compound & space group & system & method & remark & result & measured \\
\hline
GaHSiSr & #156 & under biaxial strain of -2.4% in the (10-10) plane & r2SCAN meta-GGA & - & electron effective mass 0.28 electron masses & - \\
fcc nickel & - & - & MACE-MPA-0 (machine-learned potential) & - & bulk modulus 216 GPa & bulk modulus 186 GPa (isothermal) \\
Re$_{3}$Se$_{2}$Te$_{4}$ & #187 & - & HSE06 hybrid DFT & - & density of states within about 0.2 eV of the Fermi level 0.320 states/eV per atom; spin polarisation near the Fermi level 77.66 %; largest spin moment on one atom 1.072 μB & - \\
BaCu$_{2}$P$_{2}$Sn & #164 & - & SevenNet-0 (machine-learned potential) & - & bulk modulus 73 GPa & - \\
CrCu$_{2}$NZn & #123 & under biaxial strain of -1.5% in the (001) plane & DFT-LDA & - & volume 10.6 Å³ per atom & - \\
CdPbSeTe & #10 & - & PET-OMat-S (machine-learned potential) & - & shear modulus (Hill average) 17.35 GPa; Young's modulus (Hill average) 46.18 GPa; Poisson's ratio (Hill average) 0.331; longitudinal speed of sound in a polycrystal 3.043 km/s; transverse speed of sound in a polycrystal 1.530 km/s; elastic Debye temperature 165.4 K & - \\
Nb$_{2}$Os & #164 & lattice fixed to that of V$_{2}$Os & DFT-LDA & - & density of states within about 0.2 eV of the Fermi level 0.520 states/eV per atom; mean Fermi velocity 7.627 10⁵ m/s & - \\
La5ZnPb3 & P63/mcm & +1.6% biaxial strain in the (0001) plane & GGA-PBEsol & - & volume 31.3 Å³ per atom & - \\
CdGeO$_{5}$Sn & #15 & - & vdW-DF-cx & - & computed band gap 1.61 eV & - \\
MgRuAl & Amm2 & - & PET-MAD-S 1.6 (machine-learned potential) & - & volume 14.9 Å³ per atom & - \\
CdHgS$_{4}$Zn$_{2}$ & #121 & - & r2SCAN meta-GGA & - & volume 22.5 Å³ per atom & - \\
D022 vanadium trialuminide & #139 & - & WC & - & density of states within about 0.2 eV of the Fermi level 0.252 states/eV per atom; mean Fermi velocity 2.004 10⁵ m/s & - \\
PbMgPF & P4/nmm & - & DFT-LDA & without LO-TO splitting & highest zone-center phonon 375 cm⁻¹ & - \\
Mg2Zn2TeS3 & Cm & - & LDA+U & - & computed band gap 1.53 eV & - \\
cesium triiodide & #166 & - & r2SCAN meta-GGA & - & hole mass (harmonic mean over directions) 1.651 m_e & - \\
Nb$_{8}$Ru$_{3}$Zn & #123 & - & MACE-MPA-0 (machine-learned potential) & - & elastic constant C44 43.62 GPa; Poisson's ratio (Hill average) 0.401; longitudinal speed of sound in a polycrystal 5.190 km/s; transverse speed of sound in a polycrystal 2.107 km/s; elastic Debye temperature 277.7 K & - \\
C$_{14}$H$_{8}$Se$_{2}$ & #14 & at 6 GPa & HSE06+D3 & - & volume 9.2 Å³ per atom & C14H8Se2 (P21/c) at ambient pressure: volume 12.07 Å³/atom (298 K, diffraction) \\
CoPdSi & #129 & - & MACE-MPA-0 (machine-learned potential) & - & elastic constant C44 40.24 GPa; Poisson's ratio (Hill average) 0.344; longitudinal speed of sound in a polycrystal 5.548 km/s; transverse speed of sound in a polycrystal 2.702 km/s; elastic Debye temperature 377.4 K & - \\
Föppl-structure lithium peroxide & - & - & MACE-MPA-0 (machine-learned potential) & - & elastic constant C44 37.98 GPa; Poisson's ratio (Hill average) 0.246; longitudinal speed of sound in a polycrystal 8.156 km/s; transverse speed of sound in a polycrystal 4.736 km/s; elastic Debye temperature 761.2 K & - \\
O$_{8}$ScTa$_{2}$V & #3 & under biaxial strain of +3% in the (001) plane & HSE06 hybrid DFT & - & largest spin moment on one atom 1.861 μB & - \\
Cd$_{3}$S$_{4}$Se$_{4}$Zn$_{5}$ & #156 & at 2 GPa & HSE06 hybrid DFT & - & computed smallest direct gap 1.819 eV; hole mass (harmonic mean over directions) 0.444 m_e & - \\
Cr$_{5}$Re$_{2}$ & #139 & - & vdW-DF2 & - & computed band gap 0.00 eV & - \\
Mg$_{2}$OSc$_{6}$ & #225 & under biaxial strain of -1.2% in the (001) plane & MACE-MPA-0 (machine-learned potential) & - & energy relative to the unstrained cell 1.221 meV/atom; mean in-plane stress, positive in tension -0.805 GPa & - \\
O$_{3}$Se$_{5}$W$_{4}$ & #8 & - & r2SCAN+D3(BJ) & - & formation energy -1.05 eV per atom & - \\